Computed values

Crystal & Space group & Case & Method & Remark & Result & experiment \\
\hline
LiZnN & R3m & - & DFT (r2SCAN) & - & ΔE$_f$ -0.2 eV per atom & LiZnN (F-43m): formation enthalpy = -137 kJ/mol (powder, high-temperature oxide melt drop solution calorimetry) \\
H$_3$S$_2$ & P1 & - & HSE06+D3 & - & calculated minimum direct band gap 5.197 eV & - \\
ordered Al$_{0.5}$Ga$_{0.5}$Se & Cm & - & DFT (LDA) & - & direction-averaged hole mass m$_h$ (harmonic mean) 0.632 m_e & - \\
NaO$_3$ & P2$_1$ & under 20 GPa & DFT-PBEsol & doubtful: the cell's symmetry or starting geometry may have kept it from a lower structure & lowest zone-center optical phonon frequency (negative if imaginary) 77.80 cm⁻¹ & - \\
V$_6$CuNi & Pm-3 & - & PET-OMat-S (machine-learned potential) & - & lowest zone-center optical phonon frequency (negative if imaginary) 152.2 cm⁻¹ & - \\
anatase HfO2 & I41/amd & at 3 GPa & DFT (r2SCAN) & - & average volume per atom 14 Å3/atom & HfO2 (P21/c) at ambient pressure: volume = 11.53 Å³/atom (diffraction) \\
FeB-type TiSi & Pnma & - & N12-SX & - & N(E) within ~0.2 eV of E$_F$ 0.153 states/eV per atom & - \\
Cs$_2$TlInCl$_4$ & P2/m & - & PET-OMat-S (machine-learned potential) & - & isotropic shear modulus μ (Hill approximation) 6.31 GPa; Young's modulus (Voigt–Reuss–Hill average) 16.54 GPa; isotropic Poisson ratio (VRH) 0.310; speed of sound (longitudinal, polycrystalline) 2.436 km s⁻¹; isotropic aggregate V$_S$ 1.278 km s⁻¹; Debye temperature derived from elastic moduli 125.5 K & - \\
WPt2Al & P4/mmm & - & DFT (r2SCAN) & - & ΔE$_f$ -0.5 eV per atom & - \\
Al4Se4BrClI2 & P1 & - & r2SCAN+D3(BJ) & without LO-TO splitting & highest-frequency Γ mode without LO–TO splitting 536 cm⁻¹ & - \\
SnSTe & I212121 & -1% uniaxial strain along [100] & DFT-PBEsol & - & average volume per atom 33 Å3/atom & - \\
TlGaPAs & R3m & - & PET-MAD-S 1.6 (machine-learned potential) & - & ΔE$_f$ -0.1 eV per atom & - \\